* rock-salt YN (Fm-3m), +1.6% biaxial strain in the (001) plane: PET-OMat-S (machine-learned potential) atomic volume 15.1 Å^3/atom; vs observed: unstrained YN (Fm-3m): volume = 14.50 Å³/atom (diffraction)
* CuMgO2 (P-6m2), +2% equibiaxial strain in (0001): DFT-PBEsol atomic volume 11.1 Å^3/atom
* Hg5MgS6 (P3m1): BLYP+D3 atomic volume 25.8 Å^3/atom
* BaSrHf2O6 (P4/mmm), +2% biaxial strain in the (100) plane: SevenNet-0 (machine-learned potential) atomic volume 14.9 Å^3/atom
* ordered AlAs0.5P0.5 (R3m): DFT-PBEsol atomic volume 21.6 Å^3/atom
* Al4Ge3SiY4 (Amm2), +3% equibiaxial strain in (001): DFT-PBEsol atomic volume 20.5 Å^3/atom
* ordered HgS0.2Te0.8 (R3m): DFT (LDA) atomic volume 31.7 Å^3/atom
* C5N8Sn (I-4): DFT-PBEsol atomic volume 8.7 Å^3/atom